Simulation summary

PBE run on hexagonal N2PbTi (P-6m2, hexagonal) finished: formation energy = 0.21 eV per atom
HSE03 run on AsSe3Sn, sheet, ΔL/L0 = +4.8% along the in-plane direction orthogonal to a shortest lattice vector, other dimensions clamped finished: theoretical smallest direct gap = 1.261 eV
PET-OMat-S (machine-learned potential) run on orthorhombic CoFe2NiPd2 (Amm2, orthorhombic) finished: formation energy = -0.03 eV per atom
LDA run on NaS (P63/mmc) finished: volume = 25.2 Å³ per atom; vs observed: NaS (R-3m): volume = 26.23 Å³/atom (diffraction)
WC run on orthorhombic HfMoN4Zr2 (Pmm2, orthorhombic) finished: density of states within about 0.2 eV of the Fermi level = 0.383 states/eV per atom
LDA run on ZrBeSi (P63/mmc), -1% biaxial strain in the (11-20) plane finished: volume = 13.8 Å³ per atom
HSE06@PBE run on monoclinic silica (C2, monoclinic), biaxially strained by +0.75% in the (001) plane finished: theoretical smallest direct gap = 7.419 eV; vs observed: unstrained SiO2 (P42/mnm): optical gap = 8.75 eV (single crystal, 290 K, optical absorption threshold)
PBEsol run on trigonal Hf2O6Sn (P-3m1, trigonal), at a pressure of 5 GPa finished: volume = 10.5 Å³ per atom